Crystal & Space group & System & Theory & Remark & Result & measured \\
\hline
WCr$_{7}$N$_{8}$ & P3m1, No. 156 & - & PET-OMat-S (machine-learned potential) & - & lowest optical phonon at the zone centre (negative if imaginary) -102.2 cm⁻¹ & - \\
zinc-blende SiC & - & biaxial ε$_{∥}$ = +0.5%, (001) plane & HSE06@PBE & - & theoretical band gap 2.20 eV & unstrained SiC (β (cubic, diamond-type), F-43m): band gap = 2.2 eV \\
B2 RuAl & Pm-3m & -2.4% uniaxial strain along [110] & PBE & - & density of states within about 0.2 eV of the Fermi level 0.790 states/eV per atom; mean Fermi velocity 5.529 10⁵ m/s; energy relative to the unstrained cell 7.341 meV/atom; uniaxial stress, positive in tension -7.260 GPa & - \\
CuPt-ordered GaAlAs$_{2}$ & R3m, No. 160 & +1.5% [0001] uniaxial strain, lateral dimensions fixed & PBEsol & without LO-TO splitting & top optical phonon 349 cm-1 & - \\
Cd$_{3}$SeTe$_{2}$ & Imm2, No. 44 & pressure: 4 GPa & PBEsol & - & theoretical band gap 0.67 eV & - \\
Ba$_{2}$ZrTiO$_{6}$ & P4/mmm, No. 123 & uniaxial strain ε = +1.5% along [110] & MACE-MPA-0 (machine-learned potential) & - & volume 14.4 Å³/atom & - \\
Sb$_{4}$S$_{3}$Se$_{3}$ & - & two-dimensional (2D) nanosheet, under an in-plane biaxial strain of -1% & r2SCAN & doubtful & electron affinity 4.38 eV & - \\
Ba$_{2}$TiNbO$_{6}$ & P4/mmm, No. 123 & - & LDA & - & density of states within about 0.2 eV of the Fermi level 0.199 states/eV per atom & - \\
Sr2MgMoO6 & I4/m & +1.2% uniaxial strain along [100] & PBEsol & without LO-TO splitting & top optical phonon 804 cm-1 & - \\
Pt$_{5}$Ni$_{3}$Ge$_{2}$Si$_{6}$ & Pm, No. 6 & uniaxial strain ε = -2.4% along [100] & PET-OMat-S (machine-learned potential) & - & volume 14.4 Å³/atom & - \\
SnGe$_{3}$ & P3m1, No. 156 & uniaxial strain ε = +1.2% along [0001] & GFN1-xTB (tight binding) & - & energy relative to the unstrained cell 1.164 meV/atom; uniaxial stress, positive in tension 1.192 GPa & - \\
NbAs$_{2}$ & I4/mmm, No. 139 & - & vdW-DF & - & volume 18.4 Å³/atom & NbAs2 (C2/m): volume = 18.01 Å³/atom (295 K, diffraction) \\